First-principles data

formula, space group, functional, remark, net magnetization [μB/atom], experiment
ytterbium boride YbB6, Pm-3m, r2SCAN0, -, 0.00, -
gadolinium carbide GdC2, I4/mmm, PBE+D3, in its own antiferromagnetic order, 0.00, -
BaEu2ZnO5, Pnma, DFT-LDA, -, 1.33, -
B19 TiPt, Pmma, AM05, -, 0.00, -
chalcopyrite CuFeS2, -, revPBE, in its own antiferromagnetic order, 0.00, -
barium dysprosium copper oxide BaDy2CuO5, Pnma, r2SCAN+D4, in its own antiferromagnetic order; 4f moments left out, 0.00, -
tetragonal Ni3P, -, rev-vdW-DF2, -, 0.00, -
jamesonite (Pb4FeSb6S14), -, RPBE, it relaxed far from the starting structure; in its own antiferromagnetic order, 0.00, -
uranium boride UB4, P4/mbm, r2SCAN-L, -, 0.00, -
CaMn2O4 marokite, -, r2SCAN+D4, in its own antiferromagnetic order, 0.00, -
intermetallic VCo3, P6_3/mmc, OFR2, -, 0.00, -
delafossite CuFeO2, R-3m, r2SCAN meta-GGA, in its own antiferromagnetic order, 0.00, "saturation moment per atom 1.25 μB (delafossite, rhombohedral, powder, in a saturating field, 8 K, pulsed-field magnetization)"
rock-salt EuTe, -, DFT (PBEsol), -, 3.48, -
copper fluoride CuF, F-43m, rev-vdW-DF2, -, 0.00, -
pyrochlore KOs2O6, -, revTPSS, -, 0.00, -
MgNi3C, Pm-3m, optB88-vdW, -, 0.00, -
tetragonal Mn2Sb, P4/nmm, BLYP, -, 0.43, "saturation moment per atom 0.627 μB (0 K, absolute saturation)"
Cs, Im-3m, r2SCAN0, -, 0.00, -
EuO, Fm-3m, r2SCAN+D3, -, 3.48, "saturation moment per atom 3.35 μB (NaCl type, 0 K)"
Y2C electride, -, HSE06 hybrid DFT, -, 0.12, -
L21 Ni2MnSn, -, RPBE, -, 1.05, saturation moment per atom 1.02 μB
spinel ZnCr2Se4, -, vdW-DF2, -, 0.86, "saturation moment per atom 0.8571 μB (spinel, 2 K, magnetisation)"
Gd(NO3)(OH)2, P21, vdW-DF3-opt2, in its own antiferromagnetic order, 0.00, -
europium boride EuB6, Pm-3m, optB86b-vdW, -, 0.97, saturation moment per atom 1 μB (cubic hexaboride)
wolframite-type MnMoO4, P2/c, r2SCAN+rVV10, in its own antiferromagnetic order, 0.00, -
dhcp La, P6_3/mmc, vdW-DF-cx, -, 0.00, -
cerium rhodium arsenide CeRhAs, Pnma, MS2, -, 0.00, -
Cd2Re2O7, Fd-3m, vdW-DF2, in its own antiferromagnetic order, 0.00, -
A15 Cr3Si, -, PBE0, in its own antiferromagnetic order, 0.00, -
CdI2-type TiCl2, P-3m1, vdW-DF3-opt2, -, 0.00, -
K2Mn(SO4)2·2H2O, P-1, optB86b-vdW, in its own antiferromagnetic order, 0.00, -
EuCdGeSe4, Ama2, vdW-DF2, in its own antiferromagnetic order, 0.00, -